First-principles data

[DFT-r2SCAN] HgZnP in F-43m: volume = 20.6 Å³ per atom
[DFT-PBEsol] PdSb in P63/mmc, on the lattice of NiSb: mean distance to the nearest neighbour = 2.565 Å, mean distance from the Pd site to its 8 nearest neighbours = 2.578 Å
[HSE06@PBE] β-Li3Sb, [001], [110] shear strain component = +1.8%: computed smallest direct gap = 2.972 eV; vs experimental value: Li3Sb (Fm-3m): smallest direct gap = 3.1 eV (film, optical)
[DFT-r2SCAN] NaCl-type YSe, (001) biaxial strain, ε = -1%: resistivity times mean free path, ρλ (in the basal plane) = 10.58 10⁻¹⁶ Ω m², resistivity times mean free path, ρλ (along c) = 10.81 10⁻¹⁶ Ω m², energy relative to the unstrained cell = 3.564 meV/atom, mean in-plane stress, positive in tension = -2.448 GPa
[PET-OMAD-S (machine-learned potential)] Ir3Cu in P-6m2, no. 187: formation energy = 0.08 eV per atom
[DFT-PBE] w-AlN, external pressure of 6 GPa: volume = 10.4 Å³ per atom; vs experimental value: AlN (P63mc) at ambient pressure: volume = 10.43 Å³/atom (diffraction)
[DFT-PBE] ordered AlSb0.75As0.25 in R3m, no. 160: transverse speed of sound in a polycrystal = 2.818 km/s, elastic Debye temperature = 304.5 K
[AM05] AlC2 in P6/mmm, no. 191, with the lattice vectors of AlB2: computed band gap = 0.00 eV
[DFT-PBE] hawleyite (CdS), (001) biaxial strain, ε = +3%: volume = 26.3 Å³ per atom; vs experimental value: unstrained CdS (F-43m): volume = 24.81 Å³/atom (diffraction)
[PBEsol+D3] LiAlSi in F-43m: volume = 17.0 Å³ per atom; vs experimental value: volume = 17.38 Å³/atom (diffraction)
[LAK] Mo in Im-3m: volume = 16.4 Å³ per atom; vs experimental value: volume = 15.57 Å³/atom (diffraction)
[DFT-PBEsol] L21 TiCu2In: density of states within about 0.2 eV of the Fermi level = 0.474 states/eV per atom, mean Fermi velocity = 4.531 10⁵ m/s, shear modulus (Hill average) = 52.10 GPa, Young's modulus (Hill average) = 138.5 GPa, elastic constant C11 = 164.8 GPa, elastic constant C12 = 120.6 GPa
[DFT-PBEsol] Tc in Fm-3m (remark: doubtful: the k-mesh, or the interpolation on it, may be too coarse): shear modulus (Hill average) = 148.1 GPa, Young's modulus (Hill average) = 385.8 GPa, elastic constant C44 = 179.3 GPa; vs experimental value: Tc (hcp, P63/mmc): shear modulus = 123 GPa (polycrystal, 298 K), Young's modulus = 322 GPa (polycrystal, 298 K)
[DFT-PBEsol] Ca2PI in R-3m, no. 166, (11-20) biaxial strain, ε = -2.4%: lowest optical phonon at the zone centre (negative if imaginary) = 76.43 cm⁻¹, mean lattice thermal conductivity at 300 K = 3.007 W/(m K), lattice thermal conductivity across the c axis at 300 K = 3.397 W/(m K), lattice thermal conductivity along the c axis at 300 K = 2.228 W/(m K), mean lattice thermal conductivity at 300 K with a single isotope of each element = 3.018 W/(m K)
[PET-OMat-S (machine-learned potential)] antifluorite Li2Te, external pressure of 3 GPa: mean lattice thermal conductivity at 300 K = 11.51 W/(m K), mean lattice thermal conductivity at 300 K with a single isotope of each element = 12.42 W/(m K)
[PET-OMAD-S (machine-learned potential)] NaGe3 in Pm-3m, no. 221: formation energy = 0.09 eV per atom
[DFT (LDA)] Ga2AlP2Sb in P3m1 (remark: without LO-TO splitting): highest zone-center phonon = 426 cm⁻¹
[DFT-PBEsol] half-Heusler TiPtSn in F-43m, no. 216 (remark: without LO-TO splitting): highest zone-center phonon = 217 cm⁻¹
[DFT-PBEsol] NaCl-type CaS, external pressure of 4 GPa: Poisson's ratio (Hill average) = 0.247, longitudinal speed of sound in a polycrystal = 7.049 km/s, transverse speed of sound in a polycrystal = 4.088 km/s, elastic Debye temperature = 488.9 K
[PET-OMAD-S (machine-learned potential)] hexagonal close-packed Y: volume = 31.3 Å³ per atom; vs experimental value: volume = 33.79 Å³/atom (diffraction)
[DFT-PBEsol] hcp Zn, (11-20) biaxial strain, ε = +3%: density of states within about 0.2 eV of the Fermi level = 0.215 states/eV per atom, mean Fermi velocity = 13.58 10⁵ m/s, Drude plasma energy (mean over directions) = 9.042 eV, resistivity times mean free path, ρλ (mean over directions) = 9.205 10⁻¹⁶ Ω m², mean in-plane stress, positive in tension = 5.064 GPa; vs experimental value: unstrained Zn (P63/mmc): plasma energy = 10.01 eV
[DFT (LDA)] hexagonal MgB2, -1.6% [0001] uniaxial strain: computed band gap = 0.00 eV; vs experimental value: unstrained MgB2 (P6/mmm): band gap = 0 eV (a metal, no gap)
[rev-vdW-DF2] Cd2SSe in P-4m2: volume = 27.7 Å³ per atom
[PET-OMAD-S (machine-learned potential)] MgGa2GeN4 in I-4, no. 82: bulk modulus = 167 GPa
[PET-MAD-S 1.6 (machine-learned potential)] Hf3WAl2C2 in P3m1, no. 156: formation energy = -0.61 eV per atom
[PET-OMat-S (machine-learned potential)] AgCuSn in F-43m, no. 216: volume = 19.8 Å³ per atom
[DFT-PBEsol] delafossite CuAlO2 in R-3m, no. 166, external pressure of 2 GPa: volume = 9.8 Å³ per atom; vs experimental value: CuAlO2 (R-3m) at ambient pressure: volume = 10.04 Å³/atom (diffraction)
[GW (G0W0 from LDA)] zinc-blende AlP in F-43m, no. 216, -2% [001] uniaxial strain: computed smallest direct gap = 3.943 eV; vs experimental value: unstrained AlP (zincblende, F-43m): smallest direct gap = 3.62 eV (300 K, excitonic gap, photoluminescence)
[DFT-PBEsol] ScS in P63/mmc, no. 194: phonon-limited resistivity at 300 K = 26.6 μΩ cm; vs experimental value: ScS (Fm-3m): resistivity = 20 μΩ cm (300 K)
[DFT-PBEsol] BeZn2S2Se in P3m1, no. 156, (0001) biaxial strain, ε = +3% (remark: doubtful): mean lattice thermal conductivity at 300 K = 6.298 W/(m K), lattice thermal conductivity across the c axis at 300 K = 6.562 W/(m K), lattice thermal conductivity along the c axis at 300 K = 5.771 W/(m K), mean lattice thermal conductivity at 300 K with a single isotope of each element = 6.492 W/(m K)
[GW (G0W0 from PBEsol)] zinc-blende GaP in F-43m, -1% biaxial strain in the (001) plane: computed smallest direct gap = 2.804 eV; vs experimental value: unstrained GaP (zincblende, F-43m): smallest direct gap = 2.78 eV (300 K)
[r²SCAN+D3(BJ)] RbCl in R-3m, no. 166: computed band gap = 5.94 eV; vs experimental value: RbCl (NaCl type, Fm-3m): band gap = 8.2 eV